Computed values

As measured, Na3PS4 (P-421c) has a = 6.959, c = 7.083 Å (300 K, diffraction). alpha-sodium tetrathiophosphate was studied in revPBE, where its lattice parameter a equals 7.151 Å and its unit-cell parameter c equals 7.306 Å. Experiment gives Br9Rb3Sb2 (P-3m1) a = 7.939, c = 9.718 Å (diffraction). Br₉Rb₃Sb₂ (P-3m1) was studied in MS2, where its lattice parameter a equals 7.862 Å and its unit-cell parameter c equals 9.723 Å. Experimentally, CeCoIn5 (P4/mmm) has a = 4.62, c = 7.56 Å (powder X-ray diffraction). Within revTPSS, CeCoIn₅ (P4/mmm) is found to have a lattice parameter a of 4.547 Å and a unit-cell parameter c of 7.419 Å. Experimentally, Rh2Si (Pnma) has a = 5.41, b = 3.93, c = 7.38 Å (X-ray diffraction, on the paper's own axes). Rh₂Si (Pnma) was studied in revTPSS, where its lattice parameter a equals 5.332 Å, its lattice parameter b equals 3.926 Å and its unit-cell parameter c equals 7.414 Å. Experimentally, WOCl4 (I4) has a = 8.463, c = 3.989 Å (tetragonal, X-ray powder diffraction). WOCl4 (I4) was studied in PBEsol, where its lattice parameter a equals 8.824 Å and its unit-cell parameter c equals 3.881 Å. dipotassium dimolybdate (P-1) was studied in revPBE+D3, where its lattice parameter a equals 7.019 Å, its lattice parameter b equals 7.306 Å, its unit-cell parameter c equals 7.644 Å, its α equals 81.69 deg, its β equals 69.41 deg and its angle between the a and b axes equals 86.17 deg. In experiments on AlCu2Mn (Fm-3m), a = 5.947 Å (Heusler (AlCu2Mn type), polycrystal, melt-spun ribbon, X-ray diffraction). AlCu₂Mn Heusler alloy (Fm-3m) was studied in PBE, where its lattice parameter a equals 5.935 Å. Measurements on Ba3Gd2P4S16 (Pbcn) find a = 19.127, b = 10.28, c = 12.648 Å (293 K, diffraction, on the paper's own axes). Ba₃Gd₂P₄S₁₆ (Pbcn) was studied in r²SCAN+rVV10, where its lattice parameter a equals 19.131 Å, its lattice parameter b equals 10.272 Å and its unit-cell parameter c equals 12.658 Å. AlLa (Cmcm) was studied in HSE06, where its lattice parameter a equals 9.458 Å, its lattice parameter b equals 7.744 Å and its unit-cell parameter c equals 5.799 Å. As measured, Ir (Fm-3m) has a = 3.839 Å (293 K). Within BLYP, face-centered cubic iridium is found to have a lattice parameter a of 3.936 Å. Measurements on Rb2CuVS4 (Fddd) find a = 5.448, b = 13.31, c = 23.431 Å (293 K, diffraction, on the paper's own axes). Rb2CuVS4 (Fddd) was studied in PBEsol, where its lattice parameter a equals 5.365 Å, its lattice parameter b equals 13.245 Å and its unit-cell parameter c equals 23.231 Å. When Ti3Ir (Pm-3n) is measured, a = 5.01 Å (A15). A15 Ti3Ir (Pm-3n) was studied in r²SCAN+D4, where its lattice parameter a equals 4.992 Å.